According to DFT (r2SCAN), Pr₂CdTiO₆ (Fm-3m) has a N(E_F) of 2.494 states/eV per atom, a spin polarisation near the Fermi level of 97.54 % and a max. atomic spin moment m_s of 2.045 μ_B.
According to DFT-PBEsol, SrHfMn2Ga10 (Pmmm) (+1.2% biaxial strain in the (001) plane) has a DOS near E_F (about ±0.4 eV) of 0.617 states/eV per atom.
Measurements on unstrained BaZrS3 (Pnma) find a band gap of 1.78 eV (powder, diffuse reflectance). According to PBE0@PBE, perovskite BaZrS₃ (ε_biax = +1.5% in the (010) plane) has a theoretical band gap of 2.7 eV.
At the DFT (r2SCAN) level, BC8 Si (pressure: 3 GPa) shows a frequency of the lowest Γ-point optical mode (negative values denote imaginary frequencies) of 173.1 cm⁻¹.
As measured, WSi2 (C11 tetragonal, I4/mmm) has a formation enthalpy of -22 kcal/mol. At the DFT (r2SCAN) level, WSi₂ (P6/mmm) shows a formation energy from the elements of 0.4 eV atom⁻¹.
At the DFT-PBE level, a 2D slab of CuCl₂ (uniaxially strained in-plane by +1.5%, normal to a shortest lattice vector) (remark: doubtful) shows an electron affinity χ of 6.4 eV.
According to PBE+D3(BJ), SbGaNP (Pm) (uniaxial [001] strain of +1.5%) has a DOS near E_F (about ±0.2 eV) of 0.108 states/eV per atom.
At the DFT (r2SCAN) level, BaCuO2 (Cmmm) shows an average volume per atom of 15 Å³/atom.
At the DFT-PBE level, c-TiS₂ (under biaxial strain of +2.25% in the (001) plane, other dimensions fixed) shows an elastic strain energy of 5.564 meV atom⁻¹ and an average in-plane normal stress (+ tensile, − compressive) of 2.188 GPa.
At the DFT-PBEsol level, Ga₃Al₂P₄As (Cm) (uniaxial [001] strain of +2%) shows a hole effective mass (harmonic mean over directions) of 0.249 m₀, an elastic strain energy of 3.667 meV atom⁻¹ and a uniaxial stress (tension positive) of 2.920 GPa.
At the DFT-PBEsol level, Cs₃As₅O₉ (P31m) shows a hole effective mass (harmonic mean over directions) of 1.702 m₀.
At the revTPSS level, Ti₃VO₈ (Immm) (uniaxial [010] strain of +1%) (remark: doubtful) shows a DOS near E_F (about ±0.4 eV) of 0.260 states/eV per atom and a spin polarisation near the Fermi level of 94.77 %.
At the DFT (r2SCAN) level, a 2D slab of WMo₃SSe₇ (biaxially strained in plane by +2%) shows a hole effective mass (harmonic mean over directions) of 2.224 m₀, an elastic strain energy of 10.94 meV atom⁻¹ and an average in-plane stress (tensile positive) of 2.796 N/m.
At the DFT-PBEsol level, a 2D slab of As₂Te₃ shows an electron affinity χ of 4.3 eV.
According to DFT-PBE, Ag₂CuSn (Pm) (uniaxial [010] strain of +3.6%) has a DOS near E_F (about ±0.2 eV) of 0.286 states/eV per atom and a uniaxial stress (tension positive) of 1.887 GPa.
According to DFT-PBE, LiAgNb₂O₆ (R3) has an electron effective mass m* of 2.00 m₀.
According to PBE+D3, ZnLa2O4 (I4/mmm) has a theoretical band gap of 0.7 eV.
According to DFT-PBEsol, Y₂InN₃ (P-3m1) has an average volume per atom of 14 Å³/atom.
At the GW (G0W0 from PBEsol) level, CaMg2Sb2 (P-3m1) (+1.5% biaxial strain in the (0001) plane) shows a theoretical band gap of 1.2 eV.
At the rSCAN level, LiRhIn2 (Fm-3m) shows a DOS near E_F (about ±0.2 eV) of 0.351 states/eV per atom and an average Fermi velocity of 9.524 10⁵ m/s.
According to rSCAN, Ge₂ZrTiO₆ (Fm-3m) (remark: doubtful: it includes the strain energy of another functional's geometry) has a formation energy from the elements of -2.2 eV atom⁻¹.
At the LAK level, La₂MnHfO₆ (P4/mmm) shows a total magnetic moment per atom of 0.4 μ_B/atom.
At the PET-OMat-S+D3(BJ) (machine-learned potential) level, SnGeSi4O12 (C2) (at 2 GPa) shows an average volume per atom of 13 Å³/atom.
At the DFT (r2SCAN) level, a 2D slab of MoVS₄ (same cell size and shape as HfVS₄) (remark: doubtful) shows a work function of 5.9 eV.